According to r2SCAN meta-GGA, KTlTe (P6$_{3}$/mmc) has a cell volume per atom of 35 Å³ per atom.

According to r2SCAN meta-GGA, Ti$_{4}$SnB$_{4}$S (P-6m2) has a bulk modulus K of 182 GPa.

At the PBE+U level, CuMnF$_{4}$ (P2$_{1}$/c) shows a maximum local moment m$_{max}$ of 4.23 μ_B, a saturation magnetization of 0.58 T and an energy of the lowest non-ferromagnetic order relative to the ferromagnetic state of -30 meV per magnetic atom.

At the HSE06 hybrid DFT level, CuAuI$_{2}$ (P3$_{1}$21) shows a calculated lowest direct bandgap of 3.10 eV.

At the r2SCAN meta-GGA level, beryllium metaphosphate (P4$_{3}$2$_{1}$2) shows a cell volume per atom of 12 Å³ per atom. Experiment gives BeP2O6 (P21/c) a volume of 11.51 Å³/atom (diffraction).

At the r2SCAN+rVV10 level, potassium thioarsenate (Pnma) shows an E$_{f}$ of -1.1 eV/atom.

According to r2SCAN meta-GGA, cotunnite-type ZrO2 (Pnma) has an E$_{f}$ of -3.7 eV/atom. In the lab, ZrO2 (baddeleyite, P21/c) shows a formation enthalpy of -1097.5 kJ/mol (298.15 K).

At the r2SCAN+rVV10 level, scheelite-type europium arsenate (remark: the magnetic order is undecided) shows a maximum local moment m$_{max}$ of 5.96 μ_B, a saturation magnetization of 0.00 T and an energy of the lowest non-ferromagnetic order relative to the ferromagnetic state of 0.0 meV per magnetic atom.

At the r2SCAN+rVV10 level, Cs2S2 (Immm) shows an E$_{f}$ of -1.1 eV/atom.

At the r2SCAN meta-GGA level, Ac$_{2}$ZnHfO$_{6}$ (I4/m) shows a ρ$_{calc}$ of 9.60 g/cc, an E$_{hull}$ (compound itself excluded from the hull) of 7 meV/atom and a cohesive energy E$_{c}$ of 6.51 eV/atom.

According to HSE06 hybrid DFT, NaTl$_{4}$O$_{2}$I (C2/c) has a calculated band-gap energy of 1.4 eV.

According to PBEsol+DMFT at 600 K with U = 8.5 eV and a fixed double counting, paramagnetic, SrNi$_{5}$ (P6/mmm) (u: 8.5, double counting: fixed, kelvin: 600) has a DMFT spectral gap in the paramagnetic state of 0.0 eV, a ratio of the DMFT effective mass to the band mass of 2.3, a γ per formula unit (DMFT) of 60.2 mJ/(mol K²), a largest long-time local moment (z component, paramagnetic DMFT) of 0.4 μ_B and a maximum DMFT instantaneous local moment √⟨m_z²⟩ of 1.01 μ_B.

At the r2SCAN0 level, SrTiF6 (Fm-3m) shows an E$_{f}$ of -4.0 eV/atom.

According to PBEsol, at 300 K with vibrations, HfIrAl (Pnma) has a vibrationally corrected PBEsol equilibrium volume at 300 K of 16.93 Å³ per atom.

At the r2SCAN meta-GGA level, Mn6FeIr3 (Cmmm) shows an E$_{f}$ of -0.3 eV/atom.

At the r2SCAN meta-GGA level, Cs2ThI3Cl3 (P21) shows an E$_{f}$ of -2.1 eV/atom.

At the r2SCAN meta-GGA level, CoRu$_{2}$Be$_{3}$ (P6$_{3}$/mmc) shows an E$_{f}$ of -0.2 eV/atom.

At the r2SCAN meta-GGA level, MgFe$_{2}$Cr$_{3}$O$_{8}$ (R-3m) shows a maximum local moment m$_{max}$ of 3.48 μ_B, a saturation magnetization of 0.00 T, a magnitude of the spin polarisation of the Fermi-level density of states of 100 % and an energy of the lowest non-ferromagnetic order relative to the ferromagnetic state of -112 meV per magnetic atom.

According to r2SCAN meta-GGA, Na$_{2}$FeTiO$_{4}$ (P2/m) (remark: the magnetic order is undecided) has a net spin moment of 0.0 μB/atom.

At the r2SCAN meta-GGA level, SrCu2 (I41/amd) shows a net spin moment of 0.0 μB/atom.

At the r2SCAN+U+rVV10 level, FrBaCrF$_{5}$ (I4/mmm) shows a maximum local moment m$_{max}$ of 2.85 μ_B, a saturation magnetization of 0.00 T and an energy of the lowest non-ferromagnetic order relative to the ferromagnetic state of -69 meV per magnetic atom.

At the r2SCAN meta-GGA level, stibnite (antimony trisulfide) shows a ρ$_{calc}$ of 4.34 g/cc, an E$_{hull}$ (compound itself excluded from the hull) of -55 meV/atom and a cohesive energy E$_{c}$ of 3.09 eV/atom. When it is measured, the density is 4.64 g/cm³ (orthorhombic) and the cohesive energy is 3.12 eV per atom (heats of formation).

According to r2SCAN+rVV10, ordered K$_{1.25}$Na$_{0.75}$PtAs$_{2}$ (Pmm2) has a net spin moment of 0.0 μB/atom.

According to G₀W₀@r2SCAN, before the exciton, lithium thiophosphate (I-42m) has a calculated QP gap E$_{g}$ (G₀W₀, no e–h interaction) of 5.05 eV.